Computed values

Ra2PbTeO6 (#225) by r²SCAN shifted to the HSE06 gap -> long-wavelength refractive index 2.12, high-frequency dielectric constant ε∞ 4.50, optical constant n at 589 nm 2.20, νd 19, photon energy hν at the 1 per micron onset of direct absorption 4.02 eV, theoretical onset–gap separation (E_onset − E_gap) 1.26 eV
Li3Er3SnS8 (#166) by r²SCAN shifted to the HSE06 gap -> long-wavelength refractive index 2.38, high-frequency dielectric constant ε∞ 5.65, optical constant n at 589 nm 2.51, long-wavelength refractive-index anisotropy 0.126, birefringence at a wavelength of 589 nm 0.186, photon energy hν at the 1 per micron onset of direct absorption 1.81 eV
LiGa(CO3)2 (#148) by r²SCAN shifted to the HSE06 gap -> long-wavelength refractive index 1.71, high-frequency dielectric constant ε∞ 2.94, optical constant n at 589 nm 1.73, long-wavelength refractive-index anisotropy 0.214, birefringence at a wavelength of 589 nm 0.225, νd 62
AuSe4S2Cl2 (#2) by r²SCAN+rVV10 shifted to the HSE06 gap -> long-wavelength refractive index 2.86, high-frequency dielectric constant ε∞ 8.19, optical constant n at 589 nm 2.92, long-wavelength refractive-index anisotropy 0.970, birefringence at a wavelength of 589 nm 1.248, photon energy hν at the 1 per micron onset of direct absorption 1.17 eV
NaTbSnCl6 (P-31c) by r²SCAN+rVV10 shifted to the HSE06 gap -> long-wavelength refractive index 1.89, high-frequency dielectric constant ε∞ 3.57, optical constant n at 589 nm 1.95, long-wavelength refractive-index anisotropy 0.017, birefringence at a wavelength of 589 nm 0.016, νd 20
LiTlCe2Br8 (P2/m) by r²SCAN+U shifted to the HSE06 gap -> long-wavelength refractive index 1.79, high-frequency dielectric constant ε∞ 3.20, optical constant n at 589 nm 1.82, long-wavelength refractive-index anisotropy 0.074, birefringence at a wavelength of 589 nm 0.082, νd 32
C24H24N4O4Si (#2) by r²SCAN+rVV10 shifted to the HSE06 gap -> long-wavelength refractive index 1.75, high-frequency dielectric constant ε∞ 3.05, optical constant n at 589 nm 1.79, long-wavelength refractive-index anisotropy 0.264, birefringence at a wavelength of 589 nm 0.319, νd 21
C16H20F12O4 (P-1) by r²SCAN+rVV10 shifted to the HSE06 gap -> long-wavelength refractive index 1.50, high-frequency dielectric constant ε∞ 2.24, optical constant n at 589 nm 1.50, long-wavelength refractive-index anisotropy 0.033, birefringence at a wavelength of 589 nm 0.034, νd 89
CaBiTi(PO4)3 (#161) by r²SCAN shifted to the HSE06 gap -> long-wavelength refractive index 1.87, high-frequency dielectric constant ε∞ 3.48, optical constant n at 589 nm 1.93, long-wavelength refractive-index anisotropy 0.015, birefringence at a wavelength of 589 nm 0.025, νd 14
Sr2FeScO5 (#36) by r²SCAN+U shifted to the HSE06 gap -> long-wavelength refractive index 1.97, high-frequency dielectric constant ε∞ 3.88, optical constant n at 589 nm 2.02, long-wavelength refractive-index anisotropy 0.046, birefringence at a wavelength of 589 nm 0.050, νd 28
CsMnAs (#129) by r²SCAN+rVV10 shifted to the HSE06 gap -> long-wavelength refractive index 2.75, high-frequency dielectric constant ε∞ 7.58, optical constant n at 589 nm 3.28, long-wavelength refractive-index anisotropy 0.199, birefringence at a wavelength of 589 nm 0.361, photon energy hν at the 1 per micron onset of direct absorption 1.79 eV
La2MgVO6 (#148) by r²SCAN+U shifted to the HSE06 gap -> long-wavelength refractive index 2.16, high-frequency dielectric constant ε∞ 4.65, optical constant n at 589 nm 2.24, long-wavelength refractive-index anisotropy 0.023, birefringence at a wavelength of 589 nm 0.007, νd 12
copper chromium selenophosphate (#5) by r²SCAN+rVV10 shifted to the HSE06 gap -> long-wavelength refractive index 3.18, high-frequency dielectric constant ε∞ 10.1, optical constant n at 589 nm 2.21, long-wavelength refractive-index anisotropy 0.821, birefringence at a wavelength of 589 nm 0.424, photon energy hν at the 1 per micron onset of direct absorption 1.59 eV
Eu(NH3)2Cl2 (C2/m) by r²SCAN+rVV10 shifted to the HSE06 gap -> long-wavelength refractive index 1.57, high-frequency dielectric constant ε∞ 2.47, optical constant n at 589 nm 1.60, long-wavelength refractive-index anisotropy 0.080, birefringence at a wavelength of 589 nm 0.101, νd 23
EuTiSbO6 (#149) by r²SCAN shifted to the HSE06 gap -> long-wavelength refractive index 1.99, high-frequency dielectric constant ε∞ 3.95, optical constant n at 589 nm 2.05, long-wavelength refractive-index anisotropy 0.062, birefringence at a wavelength of 589 nm 0.065, νd 19
CaRuF5 (#14) by r²SCAN shifted to the HSE06 gap -> long-wavelength refractive index 1.59, high-frequency dielectric constant ε∞ 2.52, optical constant n at 589 nm 1.62, long-wavelength refractive-index anisotropy 0.056, birefringence at a wavelength of 589 nm 0.086, νd 24
TiNb2O7 (Cm) by r²SCAN shifted to the HSE06 gap -> long-wavelength refractive index 2.20, high-frequency dielectric constant ε∞ 4.84, optical constant n at 589 nm 2.29, long-wavelength refractive-index anisotropy 0.042, birefringence at a wavelength of 589 nm 0.065, νd 19; vs expt.: TiNb2O7 (alloy, C2/m): refractive index 2.37 (at 589 nm, spectroscopic ellipsometry)
Bi2SbS4Br (#12) by r²SCAN shifted to the HSE06 gap+SOC -> long-wavelength refractive index 4.00, high-frequency dielectric constant ε∞ 16.0, optical constant n at 589 nm 4.33, long-wavelength refractive-index anisotropy 0.332, birefringence at a wavelength of 589 nm 0.285, photon energy hν at the 1 per micron onset of direct absorption 0.78 eV
Cs2PdH6 (#225) by r²SCAN shifted to the HSE06 gap -> long-wavelength refractive index 1.75, high-frequency dielectric constant ε∞ 3.05, optical constant n at 589 nm 1.80, νd 20, photon energy hν at the 1 per micron onset of direct absorption 4.39 eV, theoretical onset–gap separation (E_onset − E_gap) 0.00 eV
NaSm3SiS7 (#173) by r²SCAN shifted to the HSE06 gap -> long-wavelength refractive index 2.47, high-frequency dielectric constant ε∞ 6.11, optical constant n at 589 nm 2.60, long-wavelength refractive-index anisotropy 0.008, birefringence at a wavelength of 589 nm 0.005, νd 15
Ho3NTe3 (P21/c) by r²SCAN+rVV10 shifted to the HSE06 gap -> long-wavelength refractive index 2.89, high-frequency dielectric constant ε∞ 8.35, optical constant n at 589 nm 3.45, long-wavelength refractive-index anisotropy 0.163, birefringence at a wavelength of 589 nm 0.523, photon energy hν at the 1 per micron onset of direct absorption 2.12 eV
Cs2MgVCl6 (#164) by r²SCAN+U+rVV10 shifted to the HSE06 gap -> long-wavelength refractive index 1.70, high-frequency dielectric constant ε∞ 2.90, optical constant n at 589 nm 1.72, long-wavelength refractive-index anisotropy 0.016, birefringence at a wavelength of 589 nm 0.017, νd 52
Cs2Sr2BiP (#99) by r²SCAN+rVV10 shifted to the HSE06 gap -> long-wavelength refractive index 2.49, high-frequency dielectric constant ε∞ 6.22, optical constant n at 589 nm 3.09, long-wavelength refractive-index anisotropy 0.040, birefringence at a wavelength of 589 nm 0.133, photon energy hν at the 1 per micron onset of direct absorption 1.95 eV
iron(II) oxide (#12) by r²SCAN+U shifted to the HSE06 gap -> long-wavelength refractive index 2.15, high-frequency dielectric constant ε∞ 4.62, optical constant n at 589 nm 2.22, long-wavelength refractive-index anisotropy 0.071, birefringence at a wavelength of 589 nm 0.082, photon energy hν at the 1 per micron onset of direct absorption 3.26 eV; vs expt.: FeO (Fm-3m): refractive index 2.38 (at 550 nm), electronic permittivity 11.13 (298 K, IR reflectivity)
Cs3LaAc2S6 (#12) by r²SCAN+rVV10 shifted to the HSE06 gap -> long-wavelength refractive index 2.09, high-frequency dielectric constant ε∞ 4.37, optical constant n at 589 nm 2.18, long-wavelength refractive-index anisotropy 0.068, birefringence at a wavelength of 589 nm 0.084, νd 16
C4H6N2O4S (#2) by r²SCAN+rVV10 shifted to the HSE06 gap -> long-wavelength refractive index 1.71, high-frequency dielectric constant ε∞ 2.92, optical constant n at 589 nm 1.74, long-wavelength refractive-index anisotropy 0.266, birefringence at a wavelength of 589 nm 0.296, νd 29
C12H15ClO3 (#2) by r²SCAN+rVV10 shifted to the HSE06 gap -> long-wavelength refractive index 1.75, high-frequency dielectric constant ε∞ 3.06, optical constant n at 589 nm 1.80, long-wavelength refractive-index anisotropy 0.320, birefringence at a wavelength of 589 nm 0.389, νd 19
LaYCu2O2S2 (P4mm) by r²SCAN shifted to the HSE06 gap -> long-wavelength refractive index 2.50, high-frequency dielectric constant ε∞ 6.25, optical constant n at 589 nm 2.65, long-wavelength refractive-index anisotropy 0.114, birefringence at a wavelength of 589 nm 0.162, photon energy hν at the 1 per micron onset of direct absorption 2.73 eV
IrAsS (Pca21) by r²SCAN shifted to the HSE06 gap -> long-wavelength refractive index 3.51, high-frequency dielectric constant ε∞ 12.3, optical constant n at 589 nm 3.86, long-wavelength refractive-index anisotropy 0.006, birefringence at a wavelength of 589 nm 0.009, photon energy hν at the 1 per micron onset of direct absorption 3.06 eV
FrGdSe2 (#166) by r²SCAN+rVV10 shifted to the HSE06 gap -> long-wavelength refractive index 2.33, high-frequency dielectric constant ε∞ 5.41, optical constant n at 589 nm 2.49, long-wavelength refractive-index anisotropy 0.061, birefringence at a wavelength of 589 nm 0.086, photon energy hν at the 1 per micron onset of direct absorption 3.10 eV
Na5AgCl6 (#12) by r²SCAN shifted to the HSE06 gap -> long-wavelength refractive index 1.65, high-frequency dielectric constant ε∞ 2.71, optical constant n at 589 nm 1.67, long-wavelength refractive-index anisotropy 0.000, birefringence at a wavelength of 589 nm 0.000, νd 46
C13H10Cl2O3 (P-1) by r²SCAN+rVV10 shifted to the HSE06 gap -> long-wavelength refractive index 1.80, high-frequency dielectric constant ε∞ 3.24, optical constant n at 589 nm 1.86, long-wavelength refractive-index anisotropy 0.380, birefringence at a wavelength of 589 nm 0.456, νd 17